1. rhombohedral In2 S1 Se1 (R3m, rhombohedral), -1.5% uniaxial strain along [0001]: LDA (remark: without LO-TO splitting) highest-frequency Γ mode without LO–TO splitting 269 cm⁻¹
2. rhombohedral yttrium scandate (R3̄c, rhombohedral): r2SCAN (remark: without LO-TO splitting) highest-frequency Γ mode without LO–TO splitting 704 cm⁻¹
3. cuprite (cuprous oxide), -3% uniaxial strain along [111]: PBEsol (remark: without LO-TO splitting) highest-frequency Γ mode without LO–TO splitting 658 cm⁻¹ [experiment: unstrained Cu2O (cuprite, Pn-3m): highest zone-centre phonon 605 cm⁻¹ (single crystal, infrared reflectance with Kramers-Kronig transformation)]
4. cubic C4 Hf1 Zr3 (Pm3̄m, cubic): PBEsol V/N 13 Å^3/atom
5. Au3Cu3Sn5Sb (P3m1): MACE-MPA-0 (machine-learned potential) (remark: without LO-TO splitting) highest-frequency Γ mode without LO–TO splitting 201 cm⁻¹
6. monoclinic Ge1 N8 Si4 Zr1 (Pm, monoclinic), +2% uniaxial strain along [001]: PBE lattice parameter a 7.917 angstrom, length of lattice vector b 3.027 angstrom, lattice parameter c 8.117 angstrom, crystallographic density Dx 3.798 g cm⁻³, average nearest-neighbor distance 1.778 angstrom, shortest Ge–neighbor distance in the first coordination shell 1.883 angstrom
7. hexagonal Al1 Ga1 In2 S6 (P6̄m2, hexagonal): r2SCAN mh* (harmonic average over directions) 1.032 m_e
8. CuWSe4 (P-1): r2SCAN V/N 22 Å^3/atom
9. monoclinic C3 Ge3 Si5 Zr1 (Pm, monoclinic), at 16 GPa: PBE density of electronic states g(E) within roughly 0.4 eV on either side of the Fermi level 0.242 states/eV per atom
10. LaAlLu2O6 (Amm2): CHGNet 0.3.0 (machine-learned potential) V/N 13 Å^3/atom
11. tetragonal Hf1 O6 Pb2 Ti1 (P4/mmm, tetragonal): r2SCAN ΔHf -2.6 eV per atom
12. monoclinic Al1 Ga1 In1 O6 Sc1 (Cm, monoclinic): PBE0 computed minimum direct energy gap 5.446 eV
13. hexagonal C11 Ge1 (P6̄m2, hexagonal): PET-OMat-S (machine-learned potential) (remark: doubtful: it includes the strain energy of another functional's geometry) ΔHf 0.9 eV per atom
14. monoclinic O8 Si3 Ti1 (C2, monoclinic): PBEsol V/N 17 Å^3/atom
15. PbCdSe2 (R-3m): PBE me* 0.20 m_e
16. hexagonal yttrium chloride (P6₃/m, hexagonal), -1.6% uniaxial strain along [0001]: r2SCAN V/N 24 Å^3/atom [experiment: unstrained YCl3 (C2/m): volume 31.05 Å³/atom (diffraction)]
17. tetragonal distrontium iridium tetroxide (I4/mmm, tetragonal), at 1.5 GPa: r2SCAN V/N 14 Å^3/atom [experiment: Sr2IrO4 (I41/acd) at ambient pressure: volume 13.89 Å³/atom (diffraction)]
18. monoclinic O4 Si1 Sn1 (P2, monoclinic), +2% biaxial strain in the (001) plane: PBE (remark: doubtful) mh* (harmonic average over directions) 7.369 m_e
19. NaFeHfO4 (Pmc21): PBE+U largest on-site spin moment 4.310 μB
20. cubic cadmium selenide (F4̄3m, cubic), at 2 GPa: Stillinger-Weber (force field) V/N 27 Å^3/atom [experiment: CdSe (P63mc) at ambient pressure: volume 28.05 Å³/atom (diffraction)]
21. Cu3AsSe4 (I-42m), +0.75% uniaxial strain along [001]: PBEsol mean ε_trans -0.302 %
22. cubic Mo1 Ta1 (Pm3̄m, cubic): PBE density of electronic states g(E) within roughly 0.2 eV on either side of the Fermi level 0.588 states/eV per atom
23. L12 LuGa₃: PBE+D3(BJ) density of electronic states g(E) within roughly 0.2 eV on either side of the Fermi level 0.380 states/eV per atom, mean Fermi velocity ⟨vF⟩ 8.049 10⁵ m/s
24. monoclinic O8 Si3 Sn1 (P2/m, monoclinic): PBEsol total (electronic + ionic) dielectric constant 12